Simulation summary

With PET-OMAD-S (machine-learned potential), we obtain for sinoite (disilicon dinitride oxide) (at 12 gigapascals) a bulk elastic modulus of 113 GPa.
Calculations on zinc-blende ZnS [F-43m] with MACE-MPA-0 (machine-learned potential) yield a bulk elastic modulus of 71 GPa. Experimentally, it has a bulk modulus of 77.6 GPa (zincblende).
Calculations on tetragonal TaIrCo2 [P4/mmm, no. 123] with PBEsol yield a bulk elastic modulus of 298 GPa.
With PBEsol, we obtain for cubic K4Cl3F [Pm-3m, no. 221] a bulk elastic modulus of 21 GPa.
Calculations on TaMo [Pm-3m] (on the lattice of WMo) with PET-OMAD-S (machine-learned potential) yield a bulk elastic modulus of 267 GPa.
Calculations on t-lanthanum orthovanadate with PET-OMAD-S (machine-learned potential) yield a bulk elastic modulus of 60 GPa. Measurements on LaVO4 (I41/amd) find a bulk modulus of 93 GPa (nanostructure, high-pressure XRD).
Calculations on tetragonal Mg2HgSSe2 [I-4m2, no. 119] with PET-OMat-S (machine-learned potential) yield a bulk elastic modulus of 47 GPa.
Calculations on hexagonal ordered MoAs0.5Sb0.5 [P-6m2, no. 187] with PET-OMAD-S (machine-learned potential) yield a bulk elastic modulus of 167 GPa.